First-principles data

LDA predicts that GeSeSnTe in P4/mmm, #123 (remark: without LO-TO splitting) has a highest-frequency Γ mode without LO–TO splitting of 124 cm^-1.
r2SCAN predicts that beta-BFe has a net magnetization of 0.96 μB per atom. When BFe (Pnma) is measured, the saturation moment per atom is 0.56 μB (BFe type, bulk magnetic measurements).
PET-OMAD-S (machine-learned potential) predicts that BiCl$_{6}$Cs$_{2}$Tl in Fm-3m, #225 has a cell volume per atom of 36.1 Å³ per atom.
GFN1-xTB (tight binding) gives MoSSe in P3m1, #156 (+1.5% biaxial strain in the (0001) plane) (remark: doubtful: it relaxed to a cell whose proportions differ from the given one's by over 8%) a m$_{h}$* (harmonic average over directions) of 1.426 m0, a strain energy of 4.440 meV per atom and a mean biaxial stress (tension positive) of 2.424 GPa.
r2SCAN gives C$_{2}$NbTi in P4/mmm, #123 (at 4.5 GPa) a cell volume per atom of 10.7 Å³ per atom.
PET-OMat-S (machine-learned potential) gives Co$_{3}$FeS$_{8}$ in R-3, #148 (-2% biaxial strain in the (0001) plane) a strain energy of 9.612 meV per atom and a mean biaxial stress (tension positive) of -5.818 GPa.
PBE predicts that 2H-GeSi has a VRH shear modulus G of 54.34 GPa, a modulus of elasticity (Hill average) of 131.2 GPa, a C$_{11}$ of 155.5 GPa, a C$_{12}$ of 40.72 GPa and a C$_{13}$ of 25.75 GPa.
GFN1-xTB (tight binding) gives HfN$_{4}$V$_{3}$ in R-3m, #166 (remark: doubtful: it relaxed to a cell whose proportions differ from the given one's by over 8%) a VRH shear modulus G of 83.37 GPa, a modulus of elasticity (Hill average) of 217.7 GPa, a C$_{11}$ of 349.7 GPa, a C$_{12}$ of 203.2 GPa, a C$_{13}$ of 82.50 GPa and a C$_{33}$ of 286.5 GPa.
PBEsol predicts that ZrTaSi4 in F222 has a longest Zr–neighbour distance in the first coordination sphere of 3.282 Å.
PBEsol predicts that an atomically thin sheet of S$_{4}$Se$_{2}$W$_{3}$ has a m$_{h}$* (harmonic average over directions) of 0.440 m0.
PBE gives Ba$_{2}$O$_{3}$ in I4$_{1}$md, #109 a VRH shear modulus G of 22.79 GPa, a modulus of elasticity (Hill average) of 60.09 GPa, a C$_{11}$ of 86.46 GPa, a C$_{12}$ of 20.43 GPa and a C$_{13}$ of 49.11 GPa.
PBEsol predicts that Br$_{3}$Cl$_{3}$Cs$_{2}$Ge$_{2}$ in P-4m2, #115 has a cell volume per atom of 30.6 Å³ per atom.
PBE gives PdNi5Sn2 in Pmm2 (+2.25% shear strain between [100] and [010]) a nearest-neighbor distance averaged over all atoms of 2.584 Å, a shortest Ni nearest-neighbour distance of 2.550 Å and a longest Ni–neighbour distance in the first coordination sphere of 2.895 Å.
PBEsol predicts that HfO$_{6}$Pb$_{2}$Ti in Pmm2, #25 (+2% uniaxial strain along [010]) has a longest Ti–neighbour distance in the first coordination sphere of 2.026 Å and a mean strain normal to the load axis of -0.602 %.
PBEsol gives ISe$_{8}$V$_{2}$ in I422, #97 (remark: doubtful: it includes the strain energy of another functional's geometry) a formation energy of -0.46 eV per atom.
PET-OMat-S (machine-learned potential) predicts that cubic O$_{3}$SrV (at 12 GPa) has a cell volume per atom of 11.2 Å³ per atom. Measurements on O3SrV (Pm-3m) at ambient pressure find a volume of 11.35 Å³/atom (diffraction).
PET-MAD-S 1.6 (machine-learned potential) gives Ti in Fm-3m, #225 a cell volume per atom of 17.7 Å³ per atom. As measured, Ti (P63/mmc) has a volume of 17.66 Å³/atom (diffraction).
PBE gives LiBaBiTeO6 in F-43m a formation energy of -1.62 eV per atom.
PET-OMat-S (machine-learned potential) predicts that Fe$_{3}$Mn in P4/mmm, #123 (+2% biaxial strain in the (100) plane) has a strain energy of 5.992 meV per atom and a mean biaxial stress (tension positive) of 4.256 GPa.
PBE0@PBE gives Pb$_{2}$SSe$_{3}$Sn$_{2}$ in Pm, #6 (at 2 GPa) a calculated minimum vertical band gap of 1.607 eV.
GW (G₀W₀@PBE) gives C$_{3}$Si in P-4m2, #115 a calculated bandgap energy of 2.07 eV.
PBE+D3(BJ) gives S$_{3}$Se$_{5}$W$_{4}$ in P3m1, #156 (-1.5% biaxial strain in the (0001) plane) a unit-cell parameter a of 3.181 Å, a lattice parameter c of 25.17 Å, a calculated density of 9.234 g/cc, a nearest-neighbor distance averaged over all atoms of 2.463 Å, a shortest W nearest-neighbour distance of 2.405 Å and a longest W–neighbour distance in the first coordination sphere of 2.525 Å.
AM05 gives NbCr2Si6 in C222 (+2% biaxial strain in the (001) plane) a calculated bandgap energy of 0.00 eV.
PBEsol predicts that InS in Fm-3m, #225 has a bulk modulus of 68 GPa.